Calculated properties

With DFT (PBE), we obtain for LaAuIn2 (Cmcm) a formation enthalpy of -0.6 eV/atom. With r2SCAN+U, we obtain for orthorhombic europium rhodium antimonide EuRh2Sb (Cmcm) a ΔE(2+ → 3+) of 0.17 eV per ion and a volumetric shrinkage −ΔV/V on valence change from 2+ to 3+ of 3.1 %. With DFT (PBE), we obtain for tetragonal lithium strontium niobium sulfide LiSrNbS4 (I-4) a V/N of 25 Å³/atom. Calculations on tetragonal cesium potassium selenide CsKSe (P4/nmm) with hybrid DFT (HSE06) yield a V/N of 44 Å³/atom. Calculations on triclinic AlO2H2F (P-1) with rev-vdW-DF2 yield an exfoliation energy of 29.0 meV Å⁻². With hybrid DFT (HSE06), we obtain for LuBiF6 (P-6m2) a calculated VBM–CBM gap of 7.0 eV. Calculations on TlMo2F7 (Fm-3m) with hybrid DFT (HSE06) yield a calculated minimum direct band gap of 2.96 eV and a D_calc of 6.26 g/cc. With DFT (PBE), we obtain for hexagonal SrHBr (P63/mmc) a calculated VBM–CBM gap of 3.6 eV. With r2SCAN+U, we obtain for Tl4Ti3F13 (I-4m2) (remark: the magnetic order is undecided) a maximum on-site magnetic moment of 0.72 μ_B, a volume magnetization μ0M of 0.10 T and an energetic preference for ferromagnetism over the lowest-lying alternative ordering of 0.0 meV per magnetic atom. Calculations on orthorhombic lithium yttrium oxide Li5YO4 (Pmmn) with DFT (r2SCAN) yield a D_calc of 2.73 g/cc and a cohesive energy (E_coh) of 4.61 eV/atom. With hybrid DFT (HSE06), we obtain for tetragonal Be2KAsSe (I4mm) a calculated minimum direct band gap of 2.67 eV. With DFT (r2SCAN), we obtain for cubic Y-Pd-Tl compound YPd6Tl (Fm-3m) a net spin moment of 0.0 μ_B/atom. Calculations on rhombohedral sodium silver antimonide Na5AgSb2 (R-3m) with r2SCAN+rVV10 yield a K0 of 24 GPa. Calculations on orthorhombic rubidium lutetium hafnium oxide RbLuHfO4 (Pbcm) with HSEsol yield a net spin moment of 0.0 μ_B/atom. Calculations on wurtz-stannite CdLi2GeO4 with DFT (r2SCAN) yield a D_calc of 4.70 g/cc, a formation energy with respect to competing phases of -23 meV atom⁻¹ and a cohesive energy (E_coh) of 4.37 eV/atom. Calculations on Sr2NI (R-3m) with hybrid DFT (HSE06) yield a V/N of 27 Å³/atom. Experiment gives it a volume of 26.83 Å³/atom (diffraction). Calculations on tetragonal Pt-Sn compound Pt3Sn (I4/mmm) with DFT (PBE) yield a K0 of 192 GPa. Calculations on rhombohedral Zr-V-Fe compound Zr2V3Fe (R-3m) with DFT (PBE) yield a formation enthalpy of -0.1 eV/atom. Calculations on Li13Cr5O18 (P-1) with r2SCAN+U+rVV10 yield a net spin moment of 0.2 μ_B/atom. With r2SCAN+rVV10, we obtain for tetragonal lead hafnium oxide PbHfO3 (P4mm) a calculated VBM–CBM gap of 2.6 eV. In experiments on PbHfO3 (perovskite, Pbam), the band gap is 3.4 eV (optical measurement). Calculations on Ti3W2N6 (I-4m2) with DFT (r2SCAN) yield a V/N of 10 Å³/atom. Calculations on BeSiN2 (P-4m2) with r2SCAN, harmonic yield a minimum optical phonon frequency at q = 0 (r2SCAN, imaginary given as negative) of 475 cm⁻¹, a frequency of the top phonon branch at Γ at the r2SCAN level, ignoring LO-TO splitting of 851 cm⁻¹, a min. cell-doubling phonon freq. (r2SCAN, imaginary as negative) of 261 cm⁻¹, a largest-magnitude imaginary frequency in the r2SCAN phonon spectrum (shown as negative, 0 if none) of 0 cm⁻¹, a maximum phonon frequency (r2SCAN) of 1088 cm⁻¹ and a phonon DOS centroid (r2SCAN) of 638 cm⁻¹. With DFT (r2SCAN), we obtain for tetragonal KSiBO4 (I-4) a D_calc of 2.74 g/cc, a formation energy with respect to competing phases of 40 meV atom⁻¹ and a cohesive energy (E_coh) of 6.00 eV/atom. With DFT (r2SCAN), we obtain for Fe3ScO6 (Pna21) a calculated VBM–CBM gap of 1.6 eV.